orthorhombic Cr3Mn2Mo2Ru (Pmmm, #47); LDA; magnetic moment 0.31 μB per atom
rhombohedral CrRbSe2 (R-3m, #166), AFM ↑↑↓↓; LDA; magnetic moment 0.00 μB per atom
orthorhombic Cd3MnS3Se (Amm2, #38), biaxial ε∥ = +1%, (001) plane; PBEsol; magnetic moment 0.62 μB per atom
monoclinic IrMnZn4 (C2/m, #12), uniaxial [100] strain of +1.5%, laterally clamped; PBEsol; magnetic moment 0.00 μB per atom
hexagonal HfNi7 (P-6m2, #187); GAM; magnetic moment 0.25 μB per atom
monoclinic CoO4TiV (Cm, #8); WC; magnetic moment 0.06 μB per atom
trigonal BaMoO6P (P-31c, #163), in the BaMoAsO6 lattice; HSE06; magnetic moment 0.11 μB per atom
rhombohedral CrLa2MgO6 (R-3, #148); r2SCAN+SOC; magnetic moment 0.20 μB per atom
tetragonal CaFeGe2Ir (I-4m2, #119); PBEsol+SOC; magnetic moment 0.16 μB per atom
cubic CrRb3S4 (I-43m, #217); PBEsol; magnetic moment 0.12 μB per atom
monoclinic Br12OsS2 (C2/m, #12); r2SCAN; magnetic moment 0.13 μB per atom
orthorhombic Fe3MnNiPt (Pmm2, #25), under 5 GPa pressure; r2SCAN; magnetic moment 2.25 μB per atom
orthorhombic CoMn2Pb3 (Cmmm, #65), in the Mn2CoSn3 lattice; r2SCAN; magnetic moment 1.38 μB per atom
UNCl (P4/nmm); rVV10; magnetic moment 0.67 μB per atom
tetragonal Co4Fe5Mn (P4/mmm, #123); PBEsol; magnetic moment 2.09 μB per atom
tetragonal Co2NbNi (P4/mmm, #123); LDA; magnetic moment 0.13 μB per atom
hexagonal C2MnW (P63/mmc, #194), in the MnWN2 lattice; LDA; magnetic moment 0.00 μB per atom
Cu2CrSnSe4 (I-42m); PBEsol; magnetic moment 0.35 μB per atom
ScHfCoZn (P4mm), spins alternating (110) planes; PBEsol (remark: doubtful); magnetic moment 0.00 μB per atom
orthorhombic Al2FeLa3O9 (Cmmm, #65); r2SCAN; magnetic moment 0.33 μB per atom
TiVCr2N4 (Pmm2); PBEsol (remark: doubtful); magnetic moment 0.41 μB per atom
rhombohedral AlCoF6 (R-3, #148), in the IrAlF6 lattice; HSE06; magnetic moment 0.50 μB per atom
tetragonal FeIr2PdTi2Tl2 (P-4m2, #115), in the Ti2FeIr2PdAl2 lattice; PBEsol+SOC; magnetic moment 0.08 μB per atom
Mn2Fe5In (I4/mmm); LDA (VWN); magnetic moment 1.33 μB per atom
hexagonal CrGeNi (P63/mmc, #194); r2SCAN (remark: not the ground state); magnetic moment 1.11 μB per atom
UCo6Ge6 (P6/mmm), +1.6% uniaxial strain along [11-20]; PBEsol (remark: doubtful); magnetic moment 0.18 μB per atom
bixbyite-type Ni2O3; HSE06; magnetic moment 0.40 μB per atom
monoclinic PtS3SeV (Pm, #6); HSE06; magnetic moment 0.17 μB per atom
Ba2Fe2O5 (P4/mmm), spins up-down-up-down; r2SCAN; magnetic moment 0.00 μB per atom
tetragonal PSU (I4/mmm, #139); HISS; magnetic moment 0.67 μB per atom; vs experimental value: PSU (P4/nmm): saturation moment per atom 0.3467 μB (5 K, spontaneous moment from easy-axis magnetisation)
InVF6 (Fm-3m), on the lattice of LuVF6; PBEsol; magnetic moment 0.25 μB per atom
trigonal CaGe2Mn2Sc (P-3m1, #164), magnetic ordering: UUD; r2SCAN; magnetic moment 0.42 μB per atom